1. cesium lithium indium chloride (Cs₂LiInCl₆) in P3̄m1: vdW-DF-cx (remark: without LO-TO splitting) highest phonon wavenumber at q = 0 (without LO–TO splitting) 395 1/cm [measured: Cs2LiInCl6 (R-3m): highest zone-centre phonon 321 cm⁻¹ (powder, Raman)]
2. Sr-Rh-Zn compound SrRh₃Zn₂ in P6/mmm: SevenNet-0 (machine-learned potential) G_H 42.52 GPa, polycrystalline Young's modulus (Hill) 113.6 GPa, c11 149.6 GPa, c12 73.66 GPa, c13 97.59 GPa, c33 242.8 GPa
3. Ag₆AsPS₈ in Pm, -2.4% uniaxial strain along [100], other dimensions held: DFT (r2SCAN) calculated E_g (direct) 1.228 eV
4. α-As₂Se₃: HSE06+D3(BJ) calculated E_g (direct) 2.016 eV [measured: As2Se3 (phase not stated): smallest direct gap 2.2 eV (single crystal, optical absorption and photoconduction)]
5. RhAuCu4 in F-43m: hybrid DFT (HSE06) cell volume per atom 13.0 Å³ per atom
6. sodium silver yttrium chloride (NaAg₂YCl₆) in R3̄: TM ΔE_f -1.53 eV/atom
7. mercury nitride (HgN₂) in C2/m: DFT (r2SCAN) (remark: without LO-TO splitting) highest phonon wavenumber at q = 0 (without LO–TO splitting) 2479 1/cm
8. Sr2YScPt4Zn2 in C222: AM05 cell volume per atom 21.5 Å³ per atom